formula; symmetry; case; functional; remark; result; measured
BaSrTi2O6; Amm2; -; PBEsol; without LO-TO splitting; top zone-centre optical mode 764 cm⁻¹; -
IrRhAl6; P-6m2; fixed IrRhCu6 cell; r²SCAN+SOC; -; calculated band gap Eg 0.00 eV; -
GdYO2; R3m; ε_biax = +2% in the (0001) plane; MACE-MPA-0 (machine-learned potential); -; mean atomic volume 19.7 Å^3/atom; -
GeSi4C5; P3m1; +1% biaxial strain in the (0001) plane; GFN1-xTB (tight binding); -; mean atomic volume 11.7 Å^3/atom; -
TiAl3-type VPt3; -; -; PBE; not the ground state; "mass density 17.67 g cm⁻³; ⟨dNN⟩ 2.747 angstrom; cell length a 3.885 angstrom; lattice constant c 7.923 angstrom; average nearest-neighbor distance at the 12-coordinate Pt site 2.765 angstrom"; a = 3.839 Å (X-ray powder diffraction)
V4GeSn3; P2/m; -; r2SCAN; doubtful; mean atomic volume 19.9 Å^3/atom; -
Si2GeSn; Pmm2; -; LDA; -; lowest zone-center optical phonon frequency (negative if imaginary) 75.49 cm⁻¹; -
Pb4SSe2Te; Pmm2; -; MACE-MPA-0 (machine-learned potential); -; mean atomic volume 31.2 Å^3/atom; -